Simulation summary

We ran MACE-MPA-0 (machine-learned potential) on monoclinic Ta₂Nb₅C₇ (C2/m) (remark: without LO-TO splitting) and found that its highest zone-center phonon frequency is 660 cm⁻¹.

We ran PBEsol on trigonal HgZnSSe (P3m1) (remark: without LO-TO splitting) and found that its highest zone-center phonon frequency is 311 cm⁻¹.

We ran PET-MAD-S 1.6 (machine-learned potential) on SiGeO4 (Cmmm) (remark: without LO-TO splitting) and found that its highest zone-center phonon frequency is 889 cm⁻¹.

When L10 AuAg (-3% strain applied along the [100] axis) is calculated with PBE (remark: without LO-TO splitting), the highest zone-center phonon frequency is 146 cm⁻¹.

We ran PBEsol on a 2D slab of TaSe₂ (remark: without LO-TO splitting) and found that its highest zone-center phonon frequency is 259 cm⁻¹.

When tetragonal Cs₂RbF₃ (I4/mmm) (+1.2% biaxial strain parallel to (110)) is calculated with PBE (remark: without LO-TO splitting), the highest zone-center phonon frequency is 180 cm⁻¹.

When wurtzite AlAs (P63mc) (on the lattice of GaAs) is calculated with GFN1-xTB (tight binding) (remark: without LO-TO splitting), the highest zone-center phonon frequency is 294 cm⁻¹. Experimentally, unstrained AlAs (zinc blende, F-43m) has a highest zone-centre phonon of 363 cm⁻¹ (Raman).

When trigonal ordered Ga₀.₅Al₀.₅P (P3m1) is calculated with PBE (remark: without LO-TO splitting), the highest zone-center phonon frequency is 429 cm⁻¹.

We ran LDA on tetragonal CuS (P4₂/mmc) (at p = 5 GPa) (remark: without LO-TO splitting) and found that its highest zone-center phonon frequency is 388 cm⁻¹. When CuS (P63/mmc) is measured, the highest zone-centre phonon is 475 cm⁻¹ (film, Raman spectroscopy).

When cubic AlP is calculated with PET-OMat-S+D3(BJ) (machine-learned potential) (remark: without LO-TO splitting), the highest zone-center phonon frequency is 443 cm⁻¹. When AlP (F-43m) is measured, the zone-centre TO phonon is 54.6 meV (300 K).

We ran PBE on a 2D slab of ordered InTe₀.₅Se₀.₅ (remark: without LO-TO splitting) and found that its highest zone-center phonon frequency is 209 cm⁻¹.

We ran PET-OMAD-S (machine-learned potential) on tetragonal Al₃PAs₂ (I4̄m2) (remark: without LO-TO splitting) and found that its highest zone-center phonon frequency is 419 cm⁻¹.

We ran PET-OMAD-S (machine-learned potential) on orthorhombic PtPN₃ (Amm2) (remark: without LO-TO splitting) and found that its highest zone-center phonon frequency is 1045 cm⁻¹.

We ran PBE on Ga5AlN6 (P31m) (remark: without LO-TO splitting) and found that its highest zone-center phonon frequency is 670 cm⁻¹.

We ran MACE-MPA-0 (machine-learned potential) on tetragonal Li₂TaSbO₆ (P4/m) (remark: without LO-TO splitting) and found that its highest zone-center phonon frequency is 823 cm⁻¹.

We ran PBEsol on h-MgO (P63/mmc) (at 8 GPa) (remark: without LO-TO splitting) and found that its highest zone-center phonon frequency is 573 cm⁻¹. When MgO (rocksalt, Fm-3m) at ambient pressure is measured, the highest zone-centre phonon is 396 cm⁻¹ (single crystal, 300 K, infrared spectroscopic ellipsometry).

We ran PET-OMAD-S (machine-learned potential) on Heusler TiFe₂Sn (Fm3̄m) (remark: without LO-TO splitting) and found that its highest zone-center phonon frequency is 265 cm⁻¹.

When cubic SrS (Fm3̄m) (cell parameters taken from SrSe) is calculated with PET-OMat-S (machine-learned potential) (remark: without LO-TO splitting), the highest zone-center phonon frequency is 125 cm⁻¹. When unstrained SrS (Fm-3m) is measured, the zone-centre TO phonon is 185 cm⁻¹.

We ran PBEsol on rock-salt CdS (Fm3̄m) ((001) plane strained biaxially by +4.5%, remaining dimensions unchanged) (remark: without LO-TO splitting) and found that its highest zone-center phonon frequency is 150 cm⁻¹. Experiment gives CdS (F-43m) a highest zone-centre phonon of 246 cm⁻¹ (film, 4.1 nm, 100 K, in situ resonant Raman).

When MoPt (P-6m2) (-3% biaxial strain in the (0001) plane, other dimensions held) is calculated with MEAM (force field) (remark: without LO-TO splitting), the highest zone-center phonon frequency is 363 cm⁻¹.

When tetragonal TiNiAl₂ (I4/mmm) (+4.5% strain applied along the [001] axis) is calculated with PBE (remark: without LO-TO splitting), the highest zone-center phonon frequency is 354 cm⁻¹.

When hexagonal Hf₆AlSiC₄ (P6̄m2) is calculated with MACE-MPA-0 (machine-learned potential) (remark: without LO-TO splitting), the highest zone-center phonon frequency is 589 cm⁻¹.

When orthorhombic ordered Hf₀.₂₅Zr₀.₇₅O₂ (Pmm2) (+1% biaxial strain parallel to (010)) is calculated with PBE (remark: without LO-TO splitting), the highest zone-center phonon frequency is 679 cm⁻¹.

We ran PET-OMAD-S (machine-learned potential) on tetragonal WReO₆ (P4/mmm) (remark: without LO-TO splitting) and found that its highest zone-center phonon frequency is 982 cm⁻¹.

When Zn2ZrGeO6 (R3) is calculated with rigid-ion Morse (force field) (remark: without LO-TO splitting), the highest zone-center phonon frequency is 879 cm⁻¹.

When orthorhombic Ca2Si (Pnma) (+3.6% shear strain between [100] and [010]) is calculated with r2SCAN (remark: without LO-TO splitting), the highest zone-center phonon frequency is 271 cm⁻¹.

We ran PBE on a 2D slab of SnSSe (remark: without LO-TO splitting) and found that its highest zone-center phonon frequency is 315 cm⁻¹.

When trigonal ordered CaBr₀.₅I₁.₅ (P3m1) is calculated with BLYP+D3 (remark: without LO-TO splitting), the highest zone-center phonon frequency is 226 cm⁻¹.

We ran PBE on cubic AuInAl (F4̄3m) (remark: without LO-TO splitting) and found that its highest zone-center phonon frequency is 180 cm⁻¹.

When tetragonal LaFeSi (P4/nmm) is calculated with vdW-DF-cx (remark: without LO-TO splitting), the highest zone-center phonon frequency is 391 cm⁻¹.

When In5Ga2SbAs6 (R3m) is calculated with GFN1-xTB (tight binding) (remark: without LO-TO splitting), the highest zone-center phonon frequency is 252 cm⁻¹.

We ran r2SCAN on CuPt-ordered InGaP2 (R3m) (remark: without LO-TO splitting) and found that its highest zone-center phonon frequency is 358 cm⁻¹. When InGaP2 (alloy, F-43m) is measured, the highest zone-centre phonon is 372 cm⁻¹ (infrared transmission).